Simulation summary

Formula & Space group & System & Theory & Remark & Result & lab value \\
\hline
LiIrIn$_{2}$ & Fm$\bar{3}$m & - & PBEsol & - & density 10.63 g/cm³; mean distance to the nearest neighbour 2.791 Å; lattice constant a 6.447 Å; mean distance from the Ir site to its 8 nearest neighbours 2.791 Å & a = 6.464 Å (diffraction) \\
In$_{3}$AlNP$_{3}$ & Cm & - & PBEsol & without LO-TO splitting & highest zone-center phonon 478 cm-1 & - \\
K$_{2}$Sb$_{2}$SSe$_{3}$ & P1 & - & PET-OMAD-S (machine-learned potential) & - & formation energy -0.69 eV/atom & - \\
RaS$_{2}$ & C2/c & - & HSE06 & - & shortest distance from S to its first shell of neighbours 2.107 Å; longest distance from S to its first shell of neighbours 2.107 Å & - \\
CaSn$_{2}$S$_{3}$ & I4/mmm & - & MS2 & - & volume 24.0 Å³/atom & - \\
MoWSi$_{2}$C$_{4}$ & P3m1 & - & HSE06 & without LO-TO splitting & highest zone-center phonon 840 cm-1 & - \\
In$_{2}$BAlSb$_{2}$P$_{2}$ & P1 & - & r2SCAN+rVV10 & doubtful & electron effective mass 0.20 m_e & - \\
KMgRhCl$_{6}$ & P312 & at the lattice parameters of RbMgRhCl$_{6}$ & PBEsol & without LO-TO splitting & highest zone-center phonon 336 cm-1 & - \\
CsRbK$_{2}$Cd$_{4}$As$_{4}$ & C2/m & +1.2% uniaxial strain parallel to [001] & HSE06 & - & calculated smallest direct gap 0.457 eV & - \\
Al3As2Bi & Imm2 & on the lattice of Al3As2Sb & PBEsol+D3 & - & calculated band gap 0.54 eV & - \\
YScAu & I4mm & - & LAK & - & volume 25.3 Å³/atom & - \\
HfZr$_{2}$VN$_{4}$ & Pmmm & at the lattice parameters of HfZr$_{2}$TiN$_{4}$ & HSE06 & - & calculated band gap 0.00 eV & - \\